First-principles data

Sn9Ge3O16 (space group C222, #21)
functional: MACE-MPA-0 (machine-learned potential)
cell volume per atom: 15.7 Å^3/atom

PbCaTi2O6 (space group P4/mmm), at 8 GPa
functional: r2SCAN meta-GGA
cell volume per atom: 11.4 Å^3/atom

Mo3Ru3Al5 (space group Cm)
functional: PET-OMat-S (machine-learned potential)
cell volume per atom: 14.9 Å^3/atom

WTiCSi (space group R3m, #160)
functional: DFT (PBE)
cell volume per atom: 13.1 Å^3/atom

delta-tungsten mononitride, pressure: 8 GPa
functional: PET-MAD-S 1.6 (machine-learned potential)
cell volume per atom: 9.9 Å^3/atom
experimental value: WN (P-6m2) at ambient pressure: volume = 10.23 Å³/atom (diffraction)

2H-YCuO2 (space group P6_3/mmc, #194), pressure: 12 GPa
functional: DFT-LDA
cell volume per atom: 13.6 Å^3/atom

HfZrFeAl (space group F-43m, #216)
functional: PET-OMat-S (machine-learned potential)
cell volume per atom: 17.0 Å^3/atom

Ir2PtNiSi4 (space group Pm, #6)
functional: DFT (PBE)
cell volume per atom: 14.2 Å^3/atom

Ga3Al3NAs5 (space group Pmm2, #25), (001) in-plane biaxial strain of -0.8%
functional: GFN1-xTB (tight binding)
cell volume per atom: 20.5 Å^3/atom

WMoN2 (space group Pmm2), -1% biaxial strain in the (010) plane
functional: DFT (PBE)
cell volume per atom: 10.2 Å^3/atom

ThRu3Si2 (space group P6/mmm, #191)
functional: PET-OMat-S (machine-learned potential)
cell volume per atom: 16.6 Å^3/atom

pre-perovskite PTO, +2% axial strain in the [001] direction
functional: PET-MAD-S 1.6 (machine-learned potential)
cell volume per atom: 14.7 Å^3/atom
experimental value: unstrained PbTiO3 (I4/m): volume = 14.65 Å³/atom (293 K, diffraction)

Pb2ZrSnO6 (space group P4mm, #99)
functional: DFT-LDA
cell volume per atom: 13.7 Å^3/atom

WTi3C4 (space group R-3m, #166)
functional: GFN1-xTB (tight binding)
cell volume per atom: 9.6 Å^3/atom

FeNi2O4 (space group Fd-3m, #227), (001) in-plane biaxial strain of -1.5%
functional: SevenNet-0 (machine-learned potential)
cell volume per atom: 10.4 Å^3/atom

HfSTe (space group P-6m2, #187)
functional: PBE+D3(BJ)
cell volume per atom: 24.5 Å^3/atom